Calculated properties

| crystal | symmetry | case | expt. | theory | remark | result |
|---|---|---|---|---|---|---|
| Ir7 Ru1 | Fm3̄m, no. 225 | - | - | DFT (r2SCAN) | - | cell volume per atom 14 Å³ per atom |
| barium triselenide | Cmcm, no. 63 | - | - | DFT (r2SCAN) | - | orientationally averaged effective hole mass (harmonic average) 0.420 m_e; E − E(P4̄21m) 57.87 meV atom⁻¹ |
| sodium yttrium sulfide | I4₁/amd, no. 141 | - | - | DFT (r2SCAN) | - | D_calc 3.291 g cm⁻³; mean nearest-neighbour (NN) spacing 2.736 Å; unit-cell edge length a 5.545 Å; c 11.55 Å; ⟨d⟩ from the Na site to its 6 NNs 2.870 Å |
| Bi1 S3 Si1 | P3̄1m, no. 162 | - | - | rVV10 | - | cell volume per atom 25 Å³ per atom |
| Ge3Sn5 | P-43m | - | - | DFT (PBEsol) | - | calculated energy band gap 0.0 eV |
| ordered MoS₀.₂₅Te₁.₇₅ | P3m1, no. 156 | uniaxial ε_[0001] = -3%, ε⊥ = 0 | - | r2SCAN+rVV10 | without LO-TO splitting | top zone-centre optical mode 377 cm^-1 |
| Ag3 P2 Pt3 Y2 | Fmm2, no. 42 | - | - | PET-MAD-S 1.6 (machine-learned potential) | - | bulk elastic modulus 107 GPa |
| As1 Au2 P1 Se8 | C2, no. 5 | - | - | r2SCAN+D3(BJ) | without LO-TO splitting | top zone-centre optical mode 436 cm^-1 |
| Cs2ZnTiTe4 | I-42m | - | - | hybrid DFT (HSE06) | - | heat of formation -0.9 eV per atom |
| ordered CaCu₂Te₁.₅Se₀.₅ | Cm, no. 8 | - | - | PBEsol+D3(BJ) | - | calculated minimum direct band gap 0.532 eV |
| CuAu-ordered silver indium diselenide | - | - | AgInSe2 (I-42d): highest zone-centre phonon 219 cm⁻¹ (single crystal, polarised far-infrared reflectivity at room temperature) | PET-MAD-S 1.6 (machine-learned potential) | without LO-TO splitting | top zone-centre optical mode 207 cm^-1 |
| Cd4 Se1 Te5 Zn2 | P3m1, no. 156 | +3% biaxial strain parallel to (0001), zero out-of-plane strain | - | hybrid DFT (HSE06) | - | minimum optical phonon frequency ω_min at the Γ point (imaginary modes negative) 22.34 cm^-1 |